First-principles data

| Crystal | Symmetry | Method | Compression modulus [GPa] | experiment |
|---|---|---|---|---|
| C | Fd-3m, #227 | GGA-PBEsol | 451 | bulk modulus 442 GPa (diamond, ultrasonic measurement) |
| Al2Mn3Nb3 | R3m, #160 | PET-OMat-S (machine-learned potential) | 133 | - |
| NaCl-type ScS | - | GGA-PBEsol | 112 | - |
| GaAlBi2 | P-4m2 | GGA-PBE | 37 | - |
| CuCNSe | R3m | MACE-MPA-0 (machine-learned potential) | 46 | - |
| PbSb2O6 | R3 | SevenNet-l3i5 (machine-learned potential) | 36 | - |
| AlY2N3 | P63mc, #186 | SevenNet-0 (machine-learned potential) | 126 | - |
| half-Heusler CoZrAs | - | GGA-PBE | 152 | - |
| B2Te5 | I4/m | PET-OMat-S (machine-learned potential) | 27 | - |
| SiSn | Imm2, #44 | GGA-PBEsol | 60 | - |
| beta-HgS | - | PET-OMat-S (machine-learned potential) | 47 | HgS (phase not stated): bulk modulus 68.6 GPa |
| HgCdSe2 | Cm, #8 | r²SCAN | 51 | - |
| fluorite-type CuAl2 | - | GGA-PBEsol | 102 | CuAl2 (I4/mcm): bulk modulus 117 GPa (powder, equation of state fit) |
| Au3CsS2 | P-3m1, #164 | MACE-MPA-0 (machine-learned potential) | 10 | - |
| Cu4PtSc | F-43m, #216 | PET-OMat-S (machine-learned potential) | 141 | - |
| Cd2AsCl | P3m1, #156 | AM05 | 29 | - |
| CrTiCa2O6 | P4/mmm, #123 | PET-OMat-S (machine-learned potential) | 173 | - |
| InAgCoSb | Pmn21, #31 | PET-OMat-S (machine-learned potential) | 66 | - |
| InAs | P63/mmc, #194 | revPBE | 55 | InAs (cubic, F-43m): bulk modulus 58 GPa |
| AlGaIn2O6 | P-6m2, #187 | GGA-PBEsol | 191 | - |
| B1 LaAs | - | GGA-PBE | 67 | bulk modulus 92 GPa |
| AlB2-type YB2 | - | r²SCAN | 167 | - |
| Sn2In4Au3 | P3m1, #156 | PET-OMat-S (machine-learned potential) | 43 | - |
| ZrTi2HfN4 | P2/m, #10 | PET-OMat-S (machine-learned potential) | 250 | - |